First-principles data

crystal  space group  system  functional  result  measured
LiAl$_{3}$As$_{2}$Te$_{2}$  P$\bar{4}$m2  -  DFT-r2SCAN  shear modulus 23 GPa; Young's modulus 59 GPa  -
ScAu2Al  Fm-3m  -  r2SCAN+rVV10  net magnetic moment 0.0 μB per atom  -
Sc$_{6}$Ni$_{2}$In  Immm  -  DFT-r2SCAN  density 4.52 g/cm³; energy above competing phases 3 meV/atom; cohesive energy 4.38 eV/atom; states at Fermi level 0.94 per eV per atom  -
Cu2MgSiSe4  Pmn21  -  HSEsol  net magnetic moment 0.0 μB per atom  -
Cu3Au-type MnNi$_{3}$  -  -  DFT-r2SCAN  bulk modulus 190 GPa  -
Sc$_{2}$OsZn  Fm$\bar{3}$m  (110) slab  DFT-r2SCAN  surface energy 1.7 J/m²  -
Mg$_{2}$Au$_{3}$  I4/mmm  -  DFT-r2SCAN  density 12.14 g/cm³; energy above competing phases -4 meV/atom; cohesive energy 3.27 eV/atom; states at Fermi level 0.25 per eV per atom  -
Ca$_{2}$In  Pnma  -  DFT-r2SCAN  volume 32 Å³ per atom  volume 32.53 Å³/atom (diffraction)
Mg2Pd5Tl  Pbam  -  DFT-r2SCAN  bulk modulus 128 GPa  -
BaZnAsF  P4/nmm  -  DFT-r2SCAN  electronic permittivity by r2SCAN 6.95  -
lithium orthothioborate  Pnma  -  r2SCAN+rVV10  shear modulus 13 GPa; Young's modulus 34 GPa  -
Cs$_{2}$GeSe$_{3}$  C2/m  -  HSE06+D3  formation energy -1.1 eV per atom  -
Y$_{3}$GaO  Cmcm  (130) slab  DFT-r2SCAN  work function 3.2 eV  -
CuGa$_{5}$S$_{8}$  F$\bar{4}$3m  P$_\text{S}$ defect  the study of a defect (r2SCAN, against HSE06's band edges)  defect's formation energy in mid-gap, under the growth that favours it 1.06 eV  -
Ni$_{5}$CuSi$_{3}$  P6$_{3}$/mcm  -  DFT-r2SCAN  net magnetic moment 0.0 μB per atom  -
Ta$_{2}$TcOs  Fm$\bar{3}$m  (110) slab  the study of adsorption in HSE06+D4 (starting from r2SCAN's structures)  adsorption energy of H by HSE06+D4 -1.22 eV  -
Gd$_{3}$Ni$_{6}$Al$_{2}$  Im$\bar{3}$m  (111) slab  DFT-r2SCAN  surface energy 1.6 J/m²  -
Bi$_{4}$Te$_{2}$S  R$\bar{3}$m  -  r2SCAN+D4  formation energy -0.2 eV per atom  -
Ba$_{4}$Ga$_{3}$Si  Pmm2  -  DFT-r2SCAN  shear modulus 15 GPa; Young's modulus 38 GPa  -
MgZn$_{2}$Te$_{3}$  Cc  (010) slab  HSE06, as a correction to r2SCAN+rVV10  ionisation energy by HSE06 5.85 eV; electron affinity by HSE06 3.11 eV  -
Ca$_{4}$MnO$_{6}$  R$\bar{3}$c  -  DFT-r2SCAN  formation energy -2.9 eV per atom  -
SnGe2Si  I-42d  -  DFT-HSE06  calculated least direct gap 1.05 eV; calculated band gap with spin-orbit coupling 0.87 eV  -
Sb$_{2}$Te$_{2}$S  R$\bar{3}$m  -  vdW-DF3-opt2  formation energy -0.2 eV per atom  -
Yb4Ni2C5  Pmm2  (010) surface  DFT-r2SCAN  surface energy 1.3 J/m²  -
Pt$_{31}$RhS$_{32}$  Immm  (112) slab  DFT-r2SCAN  surface energy 1.2 J/m²  -
cubic Laves phase ZrMo$_{2}$  -  -  DFT-r2SCAN  volume 18 Å³ per atom  volume 18.15 Å³/atom (diffraction)
Mg$_{2}$VO$_{3}$  P$\bar{3}$m1  (10$\bar{1}$2) slab  the study of adsorption in HSE06 (starting from r2SCAN's structures)  adsorption energy of H2O by HSE06 -0.55 eV; adsorption energy of NH3 by HSE06 -0.66 eV; adsorption energy of H2O less that of NH3 by HSE06 0.11 eV  -
Na$_{2}$PdS$_{2}$  Cmc2$_{1}$  -  optB86b-vdW  net magnetic moment 0.0 μB per atom  -
Cu$_{2}$CdSiSe$_{2}$S$_{2}$  C2  -  DFT-r2SCAN  shear modulus 29 GPa; Young's modulus 76 GPa  -
Ag$_{16}$Cu$_{8}$P$_{8}$TeS$_{31}$  P1  -  r2SCANh  calculated band gap with spin-orbit coupling 2.04 eV; density 4.64 g/cm³; energy above competing phases 15 meV/atom  -
GaVMoO$_{7}$  P$\bar{1}$  -  r2SCAN+U  volume 14 Å³ per atom  -
barium bismuth tantalate  Cmc2$_{1}$  -  DFT-HSE06  calculated least direct gap 3.80 eV  -